We ran PBEsol on Sc2S3 (C2/m) (-0.75% uniaxial strain along [010]) and found that its V/N is 20.6 Å^3/atom.
We ran r2SCAN on SrMgTe₂ (R3̄m, no. 166) and found that its V/N is 31.7 Å^3/atom.
When Zr₃SiO₈ (I4̄2m, no. 121) is calculated with MS0, the V/N is 10.8 Å^3/atom.
We ran r2SCAN on ordered Ti₀.₅Zr₀.₅NbSi (I4mm, no. 107) and found that its V/N is 17.3 Å^3/atom.
Experiment gives CdSe (P63mc) a volume of 28.05 Å³/atom (diffraction). We ran PET-OMat-S (machine-learned potential) on CdSe (R3m, no. 160) and found that its V/N is 29.9 Å^3/atom.
We ran PBEsol+U on BaPBiO₆ (P312, no. 149) and found that its V/N is 14.5 Å^3/atom.
We ran r2SCAN on CaAuAs (P6̄m2, no. 187) (+3% uniaxial strain along [1-100]) and found that its V/N is 23.0 Å^3/atom.
We ran r2SCAN on HfCuSi₂ (P4/nmm, no. 129) and found that its V/N is 15.1 Å^3/atom.
In experiments on unstrained LuAuGe (P63mc), the volume is 19.68 Å³/atom (diffraction). When LuAuGe (P6₃mc, no. 186) (-1% uniaxial strain along [1-100]) is calculated with PET-OMAD-S (machine-learned potential), the V/N is 19.4 Å^3/atom.
When ordered NiTe₀.₂₅S₀.₇₅ (Pm, no. 6) is calculated with rVV10, the V/N is 18.0 Å^3/atom.
We ran r2SCAN on In5GaSb6 (P-4m2) and found that its V/N is 34.2 Å^3/atom.
We ran PBEsol on Zr₂Fe₂Ga (C2/m, no. 12) and found that its V/N is 15.6 Å^3/atom.
In the lab, unstrained CaAl2O4 (P21/c) shows a volume of 12.73 Å³/atom (diffraction). We ran HSE06 on CaAl2O4 (P21/m) (-0.8% biaxial strain in the (001) plane) and found that its V/N is 10.2 Å^3/atom.
When BaPbSe₂ (R3̄m, no. 166) is calculated with HSE06, the V/N is 32.8 Å^3/atom.
We ran SOGGA11 on KRbAuBr₃Cl (Pm, no. 6) and found that its V/N is 46.8 Å^3/atom.
We ran PBEsol on LaCu₃Ge (Cm, no. 8) and found that its V/N is 17.1 Å^3/atom.
We ran HSEsol on AgCuHgSiTe₄ (I4̄, no. 82) and found that its V/N is 28.7 Å^3/atom.
When YZrIr2Ga (F222) is calculated with MACE-MPA-0 (machine-learned potential), the V/N is 19.9 Å^3/atom.
We ran LDA on Zn₂SnSe₄ (I4̄2m, no. 121) and found that its V/N is 24.1 Å^3/atom.
When Pb3ZnSeTe3 (Pm) is calculated with r2SCAN+SOC, the V/N is 35.5 Å^3/atom.
We ran r2SCAN on KGeP (P3m1, no. 156) and found that its V/N is 25.2 Å^3/atom.
We ran SCAN+rVV10 on B₄PAs₂Sb (Pmm2, no. 25) (-0.5% biaxial strain in the (100) plane) and found that its V/N is 14.0 Å^3/atom.
When Pt₂CuZn (P4/mmm, no. 123) is calculated with LDA, the V/N is 13.3 Å^3/atom.
We ran HISS on SrRhP (P-6m2) and found that its V/N is 21.3 Å^3/atom.